Calculated properties

[PW91] technetium mononitride (P6₃/mmc): N(E) within ~0.2 eV of EF = 0.656 states/eV per atom, average Fermi velocity = 5.384 10⁵ m/s
[AM05] wurtzite aluminum antimonide (P6₃mc): Hill shear modulus = 29.42 GPa, VRH-averaged elastic modulus E = 74.48 GPa, elastic tensor component C11 = 96.28 GPa, elastic tensor component C12 = 35.80 GPa, elastic tensor component C13 = 25.69 GPa [experiment: AlSb (F-43m): shear modulus 31.9 GPa; AlSb (zincblende, F-43m): Young's modulus 79.4 GPa (isotropic polycrystal average)]
[r2SCAN+D4] BaS2 (C2/c): bulk modulus = 39 GPa
[PBE+D3(BJ)] MoSSe (P-6m2): volume per atom = 18.4 Å³/atom
[r2SCAN] Ti₂GeO₆ (C222) (remark: doubtful): effective mass of electrons = 1.64 m₀
[PBEsol] AuAgSc2 (Fm-3m): lowest optical phonon frequency at Γ (imaginary shown as negative) = 56.92 cm^-1
[PBEsol] chromium(III) telluride (P3̄1c), +3% isotropic strain within the (0001) plane: a-axis lattice constant = 6.965 angstrom, cell length c = 11.63 angstrom, density = 6.620 g/cm³, mean nearest-neighbour (NN) spacing = 2.707 angstrom, shortest bond length from Te to its first coordination sphere = 2.703 angstrom, longest Te bond length in the first coordination shell = 2.764 angstrom [experiment: unstrained Cr2Te3 (P-31c): a = 6.814, c = 12.073 Å (diffraction), density 7 g/cm³]
[PBE] MnS (P63/mmc), at 6 GPa: volume per atom = 14.1 Å³/atom [experiment: MnS (F-43m) at ambient pressure: volume 21.95 Å³/atom (diffraction)]
[MACE-MPA-0 (machine-learned potential)] ScCu₂GaO₄ (P3̄m1), +3% isotropic strain within the (0001) plane: lowest optical phonon frequency at Γ (imaginary shown as negative) = 49.53 cm^-1
[WC] GeZrO₄ (Cmmm), uniaxially strained by +1% along [010]: elastic strain energy = 1.544 meV per atom, applied uniaxial stress (σ > 0 for tension) = 4.377 GPa
[HSE06] lutetium niobate (P4̄m2): calculated band gap = 3.03 eV
[MACE-MPA-0 (machine-learned potential)] Cu₂AsCl (P3m1), under biaxial strain of +2% in the (0001) plane, other dimensions fixed: elastic strain energy = 4.272 meV per atom, average in-plane stress (tensile positive) = 1.839 GPa
[PBE] GeHf2O6 (C222), +1% biaxial strain in the (100) plane: longest Ge bond length in the first coordination shell = 1.760 angstrom, relative change in the (100) interplanar spacing = -1.373 %
[LDA] GeTiO3 (Amm2): effective mass of electrons = 0.93 m₀
[PBE] CoNi₂B₃ (Amm2), +2% isotropic strain within the (001) plane: a-axis lattice constant = 9.143 angstrom, b = 2.989 angstrom, cell length c = 7.190 angstrom, density = 7.056 g/cm³, mean nearest-neighbour (NN) spacing = 1.936 angstrom, shortest bond length from Co to its first coordination sphere = 2.081 angstrom
[PBE] D022 VNi₃ (I4/mmm), under 6 GPa: N(E) within ~0.2 eV of EF = 0.636 states/eV per atom, average Fermi velocity = 2.815 10⁵ m/s
[PBE] ScRh₃Co₃P₄ (P6̄m2): enthalpy of formation = -0.79 eV/atom
[PBE] alpha-GeTe (R3m): calculated minimum direct energy gap = 0.821 eV
[PET-OMat-S (machine-learned potential)] CdZnSeTe (P3m1): enthalpy of formation = -0.56 eV/atom
[PBE+D3(BJ)] CdHg₂Te₃ (C2): calculated minimum direct energy gap = 0.631 eV
[PBE] PdFeCo (I4mm), lattice parameters set to MnFeCo values: net magnetization = 1.42 Bohr magnetons per atom
[MACE-MPA-0 (machine-learned potential)] RuPtNi6Si8 (Pm) (remark: without LO-TO splitting): highest phonon wavenumber at q = 0 (without LO–TO splitting) = 391 cm^-1
[PBE] Al₄C₂Ge (R3m): enthalpy of formation = 0.12 eV/atom
[PBE] In₂AlPAs₂ (Cm), under 8 GPa: reciprocal of the direction-averaged inverse hole effective mass = 0.171 m₀
[HSE06] GeSnS₂Se₂, 2D form, biaxial in-plane strain ε = +1.2%: EA = 5.40 eV
[PET-OMat-S (machine-learned potential)] RuCuNi (I4mm): elastic tensor component C44 = 124.6 GPa, Poisson's ratio (Voigt–Reuss–Hill average) = 0.320, longitudinal sound velocity vl (polycrystalline) = 5.486 km s⁻¹, polycrystalline transverse sound velocity = 2.824 km s⁻¹, Debye temperature derived from elastic moduli = 408.7 K
[PBEsol] BiCoS₃ (P4mm): a-axis lattice constant = 4.061 angstrom, density = 6.237 g/cm³, mean nearest-neighbour (NN) spacing = 2.299 angstrom, shortest bond length from Bi to its first coordination sphere = 2.812 angstrom, longest Bi bond length in the first coordination shell = 3.032 angstrom
[SevenNet-0 (machine-learned potential)] HfTi₂N₃ (I4/mmm): volume per atom = 10.4 Å³/atom
[r2SCAN] Ba2BiTaO6 (R-3): enthalpy of formation = -2.81 eV/atom
[PBE+D3] Cu₂NCl (C2): volume per atom = 16.4 Å³/atom
[r2SCAN+D3(BJ)] disodium oxide (Fm3̄m), [001]–[110] shear strain: +1.5%: elastic strain energy = 0.246 meV per atom, shearing stress = 0.465 GPa
[MACE-MPA-0 (machine-learned potential)] zirconium diselenide (Pa3̄) (remark: doubtful: it includes the strain energy of another functional's geometry): enthalpy of formation = -1.03 eV/atom